Calculated properties

Formula & Space group & System & Theory & Remark & Result & measured \\
\hline
Pb2RuTaO6 & P4/mmm & - & SCAN & doubtful: it includes the strain energy of another functional's geometry & formation energy -1.82 eV/atom & - \\
Ge$_5$HfN$_8$ & I-4, #82 & - & DFT-PBEsol & - & electron effective mass 0.22 m_e & - \\
CdGe$_2$I$_6$ & P-3m1, #164 & biaxial ε$_∥$ = +3%, (0001) plane & PBE0@PBE & - & calculated band gap 3.27 eV & - \\
ordered GaSe$_{0.25}$S$_{0.75}$ & P3m1, #156 & biaxial ε$_∥$ = +1.5%, (0001) plane & PBE+D3(BJ) & - & hole mass (harmonic mean over directions) 0.310 m_e; mean in-plane stress, positive in tension 1.775 GPa & - \\
Zr$_2$HfO$_6$ & P-3m1, #164 & external pressure of 2.5 GPa & DFT-PBE & - & lattice constant a 3.601 Å; lattice constant c 8.821 Å; density 7.661 g/cm³; mean distance to the nearest neighbour 2.201 Å; shortest distance from O to its first shell of neighbours 2.195 Å; longest distance from O to its first shell of neighbours 2.212 Å & - \\
HgZn$_2$Sn$_3$P$_6$ & P-4m2, #115 & biaxial ε$_∥$ = +1.5%, (001) plane & DFT-PBE & - & strain normal to the (001) plane -1.542 % & - \\
ordered GaP$_{0.5}$As$_{0.5}$ & R-3m, #166 & lattice fixed to that of Al$_2$PAs & DFT-PBEsol & - & density of states within about 0.2 eV of the Fermi level 0.449 states/eV per atom; mean Fermi velocity 8.464 10⁵ m/s; Drude plasma energy (mean over directions) 8.046 eV; Drude plasma energy (in the basal plane) 8.025 eV; Drude plasma energy (along c) 8.086 eV; resistivity times mean free path, ρλ (mean over directions) 8.101 10⁻¹⁶ Ω m² & - \\
GaAlNP & P3m1, #156 & biaxial ε$_∥$ = +1.6%, (0001) plane & DFT-PBE & - & lowest optical phonon at the zone centre (negative if imaginary) 76.63 cm⁻¹ & - \\
AuScZn$_2$ & Fm-3m, #225 & - & DFT-PBE & - & elastic constant C44 68.56 GPa; Poisson's ratio (Hill average) 0.336 & - \\
MoSeS (molybdenum sulfide selenide) & P-3m1, #164 & -1% strain applied along the [11-20] axis & GFN1-xTB (tight binding) & doubtful: it relaxed to a cell whose proportions differ from the given one's by over 8% & calculated smallest direct gap 0.636 eV & - \\
Bi$_2$S$_3$ (bismuth sulfide) & - & nanosheet & PET-OMat-S (machine-learned potential) & without LO-TO splitting & highest zone-center phonon 255 cm-1 & - \\
HfGeSi2O8 & Imm2 & -2% biaxial strain in the (001) plane & AM05 & - & calculated band gap 2.81 eV & - \\
Ge3Si3N8 & R3 & -0.5% uniaxial strain along [0001] & PET-OMAD-S (machine-learned potential) & - & volume 10.4 Å³/atom & - \\
ordered Ge$_{0.5}$Si$_{2.5}$N$_4$ & I-4, #82 & - & PET-OMat-S (machine-learned potential) & - & volume 10.1 Å³/atom & - \\
MgS & P63mc & - & DFT (r2SCAN) & - & calculated smallest direct gap 4.143 eV & - \\
YSc$_2$AlN$_4$ & P2/m, #10 & - & DFT-PBE & - & formation energy -1.58 eV/atom & - \\
erniggliite (Tl$_2$As$_2$SnS$_6$) & - & biaxial ε$_∥$ = -1.2%, (0001) plane & DFT (r2SCAN) & - & lattice constant a 6.634 Å; lattice constant c 7.377 Å; density 5.136 g/cm³; mean distance to the nearest neighbour 2.445 Å; shortest distance from S to its first shell of neighbours 2.246 Å; longest distance from S to its first shell of neighbours 2.246 Å & unstrained Tl2As2SnS6 (P-3): a = 6.68, c = 7.164 Å (diffraction); unstrained Tl2As2SnS6 (erniggliite, P-3): density 5.24 g/cm³ (X-ray density) \\
SnC3 & P-4m2 & +1.6% uniaxial strain along [001] & DFT-PBE & - & volume 10.5 Å³/atom & - \\
YScLa$_2$O$_6$ & P-3m1, #164 & - & PBEsol0 & - & calculated smallest direct gap 4.060 eV & - \\
Ga$_2$AlAs$_3$ & I-4m2, #119 & - & DFT-PBE & doubtful & mean electronic relative permittivity 13.72 & - \\
VWGe$_2$Si$_2$ & P4/mmm, #123 & biaxial ε$_∥$ = +1%, (001) plane & SevenNet-0 (machine-learned potential) & - & energy relative to the unstrained cell 2.189 meV/atom; mean in-plane stress, positive in tension 2.450 GPa & - \\
ordered LiTa$_{0.5}$Nb$_{0.5}$O$_3$ & Fm-3m, #225 & - & DFT-PBE & - & density 5.141 g/cm³; mean distance to the nearest neighbour 2.141 Å; lattice constant a 7.914 Å; mean distance from the Li site to its 12 nearest neighbours 2.798 Å & - \\
cubic hafnium oxide & Fm-3m, #225 & - & SCAN & - & calculated smallest direct gap 4.345 eV & HfO2 (phase not stated): smallest direct gap 5.9 eV \\
CuFeSe$_2$ (copper iron selenide) & P-42m, #111 & - & PW91 & not the ground state; doubtful: it includes the strain energy of another functional's geometry & energy relative to the R-3m structure -77.89 meV/atom & - \\